First-principles data

When Y2Mo3N6 in P63/mcm is calculated with r2SCAN, the volume is 11.8 Å³/atom. We ran r²SCAN+rVV10 on LaGaTe3 in Cmcm and found that its volume is 33.4 Å³/atom. We ran r2SCAN on tetragonal LaYGa$_2$O$_6$ in I$\bar{4}$ and found that its volume is 13.0 Å³/atom. We ran r²SCAN+rVV10 on trigonal CoPt$_2$Te$_4$ in P3m1 (NSP calculation) and found that its volume is 22.9 Å³/atom. We ran r2SCAN on tetragonal AlTiN in I4$_1$md and found that its volume is 11.8 Å³/atom. When trigonal TiW$_2$O$_6$ in P3m1 is calculated with r²SCAN+U, the volume is 11.0 Å³/atom. We ran r²SCAN+rVV10 on orthorhombic ZrSiSe$_4$ in Cmcm and found that its volume is 25.0 Å³/atom. We ran r²SCAN+rVV10 on trigonal CuSnP in P$\bar{3}$m1 and found that its volume is 18.6 Å³/atom. We ran r2SCAN on Rh3Te8 in P21212 and found that its volume is 25.8 Å³/atom. When monoclinic NaPbNdRhO$_6$ in P2$_1$ is calculated with r2SCAN, the volume is 12.7 Å³/atom. When triclinic HoCoFeCl$_7$ in P$\bar{1}$ is calculated with r²SCAN+U+rVV10, the volume is 25.2 Å³/atom. We ran r2SCAN on monoclinic FeNi$_3$Ge$_4$ in Pm and found that its volume is 13.4 Å³/atom. When tetragonal Fe$_8$NH in P4/mmm is calculated with r2SCAN, the volume is 10.3 Å³/atom. When orthorhombic LiMn$_4$Pt$_3$ in Pmmm is calculated with r2SCAN, the volume is 14.4 Å³/atom. We ran r2SCAN on cubic Mn$_3$GeC in Pm$\bar{3}$m and found that its volume is 12.8 Å³/atom. As measured, Mn3GeC (I4/mcm) has a volume of 11.68 Å³/atom (diffraction). We ran r²SCAN+rVV10 on Si3As2Se3 in P1 and found that its volume is 25.1 Å³/atom.